DFT results

rhombohedral CaAgZn₂ (space group R3̄m)
functional: r²SCAN+SOC
V/N: 21 Å^3/atom

cubic KNa₂Sb (space group Fm3̄m), under biaxial strain of -1.6% in the (001) plane
functional: PET-MAD-S 1.6 (machine-learned potential)
V/N: 28 Å^3/atom

MgGeN2 (space group I-42d)
functional: PBEsol
electron effective mass m*: 0.23 m_0

In2Ga5AlP8 (space group P3m1)
functional: PBEsol
enthalpy of formation: -0.3 eV/atom

orthorhombic Ga₂AlAsP₄ (space group Amm2)
functional: LDA
calculated bandgap: 0.0 eV

M-fergusonite lutetium orthoniobate, under biaxial strain of -1% in the (001) plane
functional: PBEsol
remark: without LO-TO splitting
highest phonon wavenumber at q = 0 (without LO–TO splitting): 808 cm-1

MgAu2Al (space group P63/mmc)
functional: r2SCAN
enthalpy of formation: -0.5 eV/atom

monoclinic Cs₂RbNbSe₃Te (space group Cm)
functional: PBEsol
enthalpy of formation: -1.0 eV/atom

tetragonal MgAg₂HfTe₄ (space group I4̄2m)
functional: PBEsol
enthalpy of formation: -0.4 eV/atom

trigonal CsAgPbF₆ (space group P312)
functional: PBEsol
remark: doubtful
relative permittivity ε_r (electronic contribution, averaged over directions): 2.384
zero-frequency electronic refractive index (directional average): 1.544

orthorhombic Hf₃ZrTi₂Au₃Cu₃ (space group Cmm2), +1.2% [001] uniaxial strain
functional: r²SCAN+SOC
density of states within about 0.4 eV of the Fermi energy: 0.504 states/eV per atom

hexagonal LiO (dilithium peroxide) (space group P6̄m2), under +3% shear between [0001] and [112̄0]
functional: HSE06
mean NN distance: 1.768 angstrom
shortest Li–X distance (X in the first shell): 1.935 angstrom
first-shell Li bond distance (max.): 2.204 angstrom

orthorhombic Ca₃MgAsSe₂Cl (space group Immm)
functional: PBEsol
harmonic mean of the directional hole effective masses: 0.472 m_0
VRH shear modulus G: 30.93 GPa
polycrystalline Young's modulus (Hill): 76.57 GPa
highest Gamma-point phonon wavenumber of the calculated cell: 237.3 cm-1
mixing energy relative to Ca₄AsSe₂Cl and Mg₄AsSe₂Cl in the I4/mmm structure: 28.04 meV per atom
Poisson's ratio from the Hill-averaged bulk and shear moduli: 0.238

hexagonal WHf₃S₈ (space group P6̄m2)
functional: rVV10
V/N: 22 Å^3/atom

KHF2 (space group R-3m)
functional: r2SCAN
static k value: 5

rhombohedral Li₂BaMg₂Ge₂ (space group R3̄m)
functional: r2SCAN
V/N: 23 Å^3/atom
experiment: volume 22.88 Å³/atom (298 K, diffraction)

tetragonal In₄BiSb₂Se (space group I4̄2m), under biaxial strain of +2% in the (100) plane
functional: LDA
density of states within about 0.2 eV of the Fermi energy: 0.267 states/eV per atom
elastic strain energy: 3.580 meV per atom
mean in-plane stress (negative in compression): 0.809 GPa

K3TeH (space group Pm-3m)
functional: PBEsol
V/N: 30 Å^3/atom

matlockite-type gadolinium oxide chloride
functional: HSE06
V/N: 18 Å^3/atom

monoclinic Na₂YSbTe₄ (space group P2/m)
functional: PBEsol
remark: without LO-TO splitting
highest phonon wavenumber at q = 0 (without LO–TO splitting): 180 cm-1

ZnSc2O4 (space group Fd-3m)
functional: PBEsol
enthalpy of formation: -3.0 eV/atom

hexagonal MgLuZn (space group P6̄2m)
functional: PET-OMat-S (machine-learned potential)
VRH shear modulus G: 19.32 GPa
polycrystalline Young's modulus (Hill): 51.79 GPa
elastic stiffness c11: 84.21 GPa
elastic stiffness c12: 33.79 GPa
elastic stiffness c13: 52.26 GPa
elastic stiffness c33: 52.89 GPa

KSbTe2 (space group R-3m)
functional: PET-OMAD-S+D3(BJ) (machine-learned potential)
V/N: 33 Å^3/atom

rhombohedral ordered Ba₀.₈Ca₀.₂Se (space group R3̄m)
functional: r²SCANh
calculated bandgap: 2.8 eV